Computed values

Task: estimate the PBEsol result for C6 Cr1 O6 in Pnma.
Answer: enthalpy of formation -0.74 eV/atom

Q: What does PBEsol give for L21 Rh2MnSn?
A: The enthalpy of formation is -0.38 eV/atom.

Task: estimate the RPBE result for Zr2InC MAX phase in P63/mmc.
Answer: enthalpy of formation -0.70 eV/atom

Measurements on NdIr2 (Fd-3m) find a formation enthalpy of -203 kJ/mol, or -0.701 eV per atom (give or take 0.016, by direct synthesis calorimetry).
Task: estimate the HSE06+D3 result for cubic Laves phase NdIr2.
Answer: enthalpy of formation -0.81 eV/atom